Calculated properties

DFT (PBEsol) run on rubidium barium oxide Rb₂BaO₂ [No. 12], substitutional N on the O site, 1/14 substitution finished: lattice constant a = 6.866 Å, lattice constant b = 3.983 Å, lattice constant c = 11.46 Å, mean distance from the doped site to its 6 nearest neighbours = 2.844 Å, change in volume per atom = 11.31 %
HSEsol run on FeCo2Pt [P4mm], (110) surface, 5.6 Å film (remark: doubtful: it includes the strain energy of another functional's geometry) finished: surface energy = 2.21 J/m2
DFT (r2SCAN) run on HfIrIn [P-62m], (10-10) surface, 22.1 Å film finished: work function = 4.24 eV
r2SCAN+D3(BJ)-ATM run on CuAlSe2 [P42/m], Zn substituting for Cu, 1 in 8 finished: net spin moment of the cell = 1 μB, largest spin moment on one atom = 0.291 μB
DFT (r2SCAN) run on Rh₂InSn intermetallic, (100)-cut slab, ~9 Å slab cut parallel to the {110} planes of the cubic parent structure finished: density of states within about 0.2 eV of the Fermi level = 0.533 states/eV per atom
hybrid DFT (HSE06) run on cadmium mercury telluride CdHg₅Te₆ [No. 156], neutral Hg on the Te site (site 3 of 6), 36-atom cell, μ_i = μ_i(pure element) (remark: doubtful: it includes the strain energy of another functional's geometry) finished: defect formation energy = 2.04 eV
DFT (r2SCAN) run on calcium zirconium oxide Ca₂ZrO₄ [No. 55], substitutional H on the O site (5-fold site), 1/16 substitution finished: computed widest gap near the Fermi level = 3.751 eV, computed gap between filled and empty levels = 0.354 eV
r2SCAN+D3(BJ)-ATM run on Cd₆STe₅ [No. 156], substitutional Al on the Cd site (site 4 of 6), 1/18 substitution (remark: doubtful: it includes the strain energy of another functional's geometry) finished: substitution energy = 1.09 eV
rev-vdW-DF2 run on MoIr₂ intermetallic [No. 141] finished: density of states within about 0.4 eV of the Fermi level = 0.740 states/eV per atom
LAK run on MgZnSSe [No. 8], substitutional P on the Se site (next to 4 Zn), doped with 11.1% phosphorus finished: largest spin moment on one atom = 0.202 μB
DFT (r2SCAN) run on Y₃Ir₇Ni₂ intermetallic [No. 12], neutral vacant Ir site (7-fold site), 36 atoms per supercell finished: density of states within about 0.4 eV of the Fermi level = 0.763 states/eV per atom
HISS run on strontium palladium phosphide Sr₂Pd₄P₃ [No. 119] finished: computed band gap = 0.00 eV
hybrid DFT (HSE06) run on NaCu₃Hg₂Ge₂S₈ [No. 5] finished: volume = 21.2 Å³/atom
rVV10 run on NiCuS4 [C2/c], sheet, 2 layers finished: work function = 5.26 eV
DFT (PBEsol) run on YB2C2 [I4/mcm], (101) surface, 10.6 Å film finished: computed band gap = 0.00 eV; vs measured: bulk YB2C2 (P4/mbm): band gap = 0 eV (a metal, no gap)
PBEsol+U run on sodium copper arsenide Na₂CuAs [No. 63] finished: volume = 20.6 Å³/atom
DFT-LDA run on AuAg [Pmma], (001) surface, 5.0 Å film (remark: doubtful: it includes the strain energy of another functional's geometry) finished: surface energy = 1.09 J/m2
DFT (PBEsol) run on InSiTe3, Ga substituting for In in a sheet, 1 in 6 finished: ionization energy = 5.21 eV
DFT (r2SCAN) run on Mo₁₀B₄AsP [No. 97] finished: bulk modulus = 281 GPa
DFT-LDA run on CrRh₂ intermetallic [No. 63], (010) facet, 13.7 Å thin film finished: work function = 5.33 eV
hybrid DFT (HSE06) run on CdZn2S2Se [P63mc], neutral Se vacancy, 48-atom cell, from the pure elements finished: defect formation energy = 3.63 eV
DFT (r2SCAN) run on Hf₄RuRh₃ intermetallic [No. 139], (100) facet, 4.5 Å thin film finished: surface energy = 1.75 J/m2
hybrid DFT (HSE06) run on palladium nickel fluoride PdNiF₂ [No. 166], (112̄0) facet, 7.1 Å thin film finished: largest spin moment on one atom = 1.772 μB
HISS+SOC run on hafnium zirconium tantalum sulfide Hf₂ZrTaS₈ [No. 12], isolated sheet, 2 monolayers finished: density of states within about 0.2 eV of the Fermi level = 0.347 states/eV per atom
DFT (PBEsol) run on CdZnSiO₄ [No. 10] finished: computed band gap = 1.42 eV
hybrid DFT (HSE06) run on hexagonal diamond Si [No. 194] finished: computed widest gap near the Fermi level = 0.957 eV, computed gap between filled and empty levels = 0.957 eV; vs measured: band gap = 1.2 eV (4-layer polytype, optical transmission)
hybrid DFT (HSE06) run on rubidium phosphide Rb₂P₃ [No. 69], neutral H interstitial, 30 atoms per supercell finished: computed widest gap near the Fermi level = 0.706 eV, computed gap between filled and empty levels = 0.706 eV, net spin moment of the cell = 1 μB, largest spin moment on one atom = 0.139 μB
BEEF-vdW run on In₆Bi₂SbSe₃ [No. 12] (remark: doubtful: the cell and its end members may not have kept one structure) finished: energy of mixing from In2SbSe and In2BiSe in the P4/mmm structure = 0.246 meV/atom
DFT (r2SCAN) run on Mg₃AuAg₂ intermetallic [No. 123], (101) facet, 9.3 Å thin film finished: mean distance to the nearest neighbour = 2.780 Å, distance between the film's outermost nuclei = 8.085 Å, shortest distance between two atoms = 2.701 Å
r2SCAN+rVV10 run on FeCoPtNi [I-4m2], (100) surface, 5.5 Å film finished: density of states within about 0.2 eV of the Fermi level = 0.817 states/eV per atom, spin polarisation near the Fermi level = -62.22 %, largest spin moment on one atom = 3.318 μB
OFR2 run on silver rhodium chloride Ag₂RhCl₆ [No. 148] finished: density of states within about 0.4 eV of the Fermi level = 0.907 states/eV per atom
DFT (PBEsol) run on CuBC₄N₄ [No. 215], substitutional Ga on the Cu site, 1/4 substitution finished: net spin moment of the cell = 2 μB, largest spin moment on one atom = 0.078 μB